Simulation summary

Compound  Symmetry  Case  Functional  Remark  Result  expt.
AlGa3As4  P-43m, cubic  at the lattice parameters of AlIn3As4  PET-OMAD-S (machine-learned potential)  without LO-TO splitting  highest optical phonon frequency at Γ 281 cm^-1  -
ZrTiN2  Cmmm, orthorhombic  (010)-plane biaxial strain: -1%  r²SCAN  -  calculated band gap E_g 0.00 eV  -
ZrW2MoN4  P3m1, trigonal  +2% uniaxial strain parallel to [11-20]  r²SCAN  -  mean density of states in a window of roughly ±0.2 eV centred on E_F 0.364 states/eV per atom; ΔE vs. the undeformed cell 5.759 meV/atom; applied uniaxial stress (σ > 0 for tension) 8.628 GPa  -
CaPbZrTiO6  Amm2, orthorhombic  -  LDA  doubtful: it includes the strain energy of another functional's geometry  energy relative to the Pm ordering -13.49 meV/atom  -
CdZnSiO4  Pmma, orthorhombic  -  PBE  -  minimum optical phonon frequency ω_min at the Γ point (imaginary modes negative) -32.38 cm^-1  -
Ba3SrTa2O9  P63/mmc, hexagonal  (10-10)-plane biaxial strain: -0.8%  PET-OMAD-S+D3(BJ) (machine-learned potential)  -  mean atomic volume 15.8 Å³ per atom  unstrained Ba3SrTa2O9 (P63/mmc): volume 16.34 Å³/atom (diffraction)
SnHfO4  I41/a, tetragonal  at the lattice parameters of SnGeO4  PBEsol  -  harmonic average of the effective mass of holes over crystal directions 1.641 m0  -
W7Mo  C2/m, monoclinic  +0.8% uniaxial strain parallel to [010]  GFN1-xTB (tight binding)  -  mean atomic volume 17.3 Å³ per atom  -